{"compound": "Mo3TiS2Se6", "space_group": "P3m1, no. 156", "system": "Va_S^{0} (site 1 of 2), 48-atom cell, μi = μi(pure element)", "method": "PET-OMAD-S (machine-learned potential)", "remark": "doubtful: it includes the strain energy of another functional's geometry", "defect formation enthalpy ΔHf [eV]": 3.39}
{"compound": "ZrCa2O4 (010) surface", "space_group": "Pbam, no. 55", "system": "9.8 Å slab", "method": "PBEsol", "calculated bandgap [eV]": 3.56}
{"compound": "Fe2Ti4As3", "system": "film, in (010) orientation,, film thickness ca. 11 Å, Miller–Bravais indices {10-10} in the hexagonal parent, Zr substitution at the outermost Ti positions", "method": "r2SCAN", "magnetic moment [Bohr magnetons per atom]": 0.43}
{"compound": "NaPSe3 (100) surface", "space_group": "P-1, no. 2", "system": "17.6 Å slab", "method": "PBEsol", "ionization potential (IP) [eV]": 5.47}
{"compound": "Al5P2As2Sb", "space_group": "R3m", "system": "(11-20) surface, 4.0 Å film", "method": "TASK", "electron affinity χ [eV]": 3.10}
{"compound": "Mg2HfZrRh4", "space_group": "P4/mmm", "system": "Ta substituting for Hf, 1 in 4", "method": "r2SCAN+rVV10", "mean density of states in a window of roughly ±0.4 eV centred on EF [states/eV per atom]": 0.331}
{"compound": "Ga3Ti2", "space_group": "P4/m, no. 83", "method": "PET-OMat-S (machine-learned potential)", "cell volume per atom [Å3/atom]": 15.9, "expt.": "volume = 15.84 Å³/atom (diffraction)"}
{"compound": "Li3Ta2NbCo3Al3", "space_group": "Imm2", "method": "MGGAC", "remark": "doubtful", "electron band mass [m0]": 0.37}